When orthorhombic Ga$_2$Al$_3$N$_5$ (space group Imm2, No. 44) is calculated with HISS, the theoretical widest gap near the Fermi level is 5.160 eV and the theoretical gap between filled and empty levels is 5.160 eV. As measured, Al0.6Ga0.4N (alloy, wurtzite, P63mc) has a band gap of 4.72 eV (film, 295 K, optical transmission). When Mg2STe (space group R3m) is calculated with r2SCAN50, the theoretical widest gap near the Fermi level is 4.558 eV and the theoretical gap between filled and empty levels is 4.558 eV. We ran PBEsol0 on a neutral H monovacancy (V$_{H}$) in cubic Mg$_2$FeH$_6$ (space group Fm$\bar{3}$m, No. 225) (36-site supercell) and found that its theoretical widest gap near the Fermi level is 2.652 eV, its theoretical gap between filled and empty levels is 2.652 eV, its net spin moment of the cell is 1 μB and its largest spin moment on one atom is 0.624 μB. We ran DD-RSH-CAM on Mg2C3 (space group Pnnm) and found that its theoretical widest gap near the Fermi level is 2.948 eV and its theoretical gap between filled and empty levels is 2.948 eV. When monoclinic MgH$_4$O$_2$At$_2$ (space group C2/m, No. 12) is calculated with MS-PBEl, the theoretical widest gap near the Fermi level is 3.245 eV and the theoretical gap between filled and empty levels is 3.245 eV. We ran r2SCAN+rVV10 on C substituting for Zn in spinel ZnGa2O4 (space group Fd-3m) (1 in 4) and found that its theoretical widest gap near the Fermi level is 2.059 eV and its theoretical gap between filled and empty levels is 0.774 eV. When a neutral Sc monovacancy (V$_{Sc}$) (6-fold site) in monoclinic Sc$_3$Al$_3$N$_2$O$_6$ (space group C2/m, No. 12) (28-site supercell) is calculated with DFT-r2SCAN, the theoretical widest gap near the Fermi level is 1.530 eV and the theoretical gap between filled and empty levels is 0.232 eV. We ran DFT-HSE06 on an Ag dopant on a Cu site (Ag$_{Cu}$) in monoclinic KNaCuAs (space group P2$_1$/m, No. 11) (substituted fraction x = 1/8) and found that its theoretical widest gap near the Fermi level is 1.508 eV and its theoretical gap between filled and empty levels is 1.508 eV. When a neutral Zr monovacancy (V$_{Zr}$) in a sheet of ZrSnS$_4$ (36-site supercell) is calculated with DFT-r2SCAN, the theoretical widest gap near the Fermi level is 1.539 eV and the theoretical gap between filled and empty levels is 1.539 eV. We ran DD-RSH-CAM on an In dopant on a Hg site (In$_{Hg}$) in tetragonal FrLiHgS$_2$ (space group I$\bar{4}$m2, No. 119) (11.1% In-doped) (remark: doubtful: the k-mesh, or the interpolation on it, may be too coarse) and found that its theoretical widest gap near the Fermi level is 1.881 eV, its net spin moment of the cell is 1 μB and its largest spin moment on one atom is 0.034 μB. When a neutral S vacancy (site 4 of 4) in PbSn2ZnS4 (space group Cm) (32-atom cell) is calculated with DFT-HSE06, the theoretical widest gap near the Fermi level is 1.014 eV and the theoretical gap between filled and empty levels is 1.014 eV. We ran vdW-DF-cx on an I dopant on a Br site (I$_{Br}$) (site 1 of 2) in rhombohedral Na$_2$AgSbBr$_6$ (space group R3, No. 146) (substituted fraction x = 1/24) and found that its theoretical widest gap near the Fermi level is 1.760 eV and its theoretical gap between filled and empty levels is 1.760 eV.